Computed values

cubic Ti<sub>6</sub>PtIn (#200), (111)-oriented surface by r2SCAN meta-GGA => specific surface energy 1.93 J/m^2
orthorhombic Sc<sub>2</sub>Ni<sub>3</sub>Ge<sub>5</sub> (#36), (010)-oriented surface, NSP calculation by r2SCAN meta-GGA => specific surface energy 0.90 J/m^2
tetragonal NbRh<sub>4</sub>Pt<sub>4</sub> (#139) by r2SCAN meta-GGA => formation enthalpy -0.38 eV atom⁻¹
Fe2Co3Ge (P-3m1) by r2SCAN meta-GGA => bulk modulus B<sub>0</sub> 200 GPa
tetragonal ordered Mg<sub>0.8</sub>Zn<sub>0.2</sub>O (#87) by HSE06 hybrid DFT => computed electronic band gap 5.22 eV
orthorhombic BaMgH<sub>4</sub> (#63) by r2SCAN meta-GGA => formation enthalpy -0.50 eV atom⁻¹
orthorhombic Gd<sub>3</sub>TcO<sub>7</sub> (#38) by r2SCAN meta-GGA (remark: the magnetic order is undecided) => net magnetization 0.00 μ_B/atom
cubic Sr<sub>2</sub>RuH<sub>6</sub> (#225) by r2SCAN meta-GGA => volume per atom 12.2 Å³/atom; vs observed: volume = 12.19 Å³/atom (diffraction)
trigonal K<sub>3</sub>BrCl<sub>2</sub> (#164) by r2SCAN meta-GGA => formation enthalpy -2.15 eV atom⁻¹
cubic K<sub>6</sub>CdF<sub>8</sub> (#225) by r2SCAN meta-GGA => formation enthalpy -2.86 eV atom⁻¹
monoclinic LaSiTe<sub>3</sub> (#14), (100)-oriented surface by r2SCAN+rVV10 => specific surface energy 0.44 J/m^2
C6H14N4 (C2/c) by r2SCAN+rVV10 => shear modulus 4 GPa, modulus of elasticity 11 GPa
tetragonal spinel Mn<sub>2</sub>TiO<sub>4</sub> by r2SCAN+U => volume per atom 11.7 Å³/atom; vs observed: volume = 11.64 Å³/atom (diffraction)
defect chalcopyrite CdGa2Se4 (I-4) by r2SCAN+rVV10 => formation enthalpy -0.73 eV atom⁻¹
CdMnS2 (P3m1) by r2SCAN meta-GGA => mass per unit volume 4.10 g/cm^3, decomposition energy ΔE<sub>d</sub> (compound minus competing phases) 19 meV atom⁻¹, E<sub>coh</sub> per atom 3.50 eV atom⁻¹
TiAl3-type HfGa<sub>3</sub> by the RPA on formation and cohesion (on r2SCAN's orbitals) => cohesive energy E<sub>coh</sub> from ACFDT-RPA 4.02 eV atom⁻¹, ACFDT-RPA formation energy -0.39 eV atom⁻¹; vs observed: formation enthalpy = -169.6 kJ/mol, or -0.4394 eV/atom (298 K, direct synthesis calorimetry)